- UPd2Al2 (P4/nmm): DFT (r2SCAN) V/N 19 Å^3/atom
- Cd3PCl3 (P-3m1): HSEsol V/N 25 Å^3/atom [measured: volume = 25.71 Å³/atom (diffraction)]
- LuOI (Pmmn): r²SCAN+rVV10 V/N 25 Å^3/atom [measured: LuOI (P4/nmm): volume = 22.80 Å³/atom (293 K, diffraction)]
- MoCu2KF6 (P312): r²SCAN+U V/N 15 Å^3/atom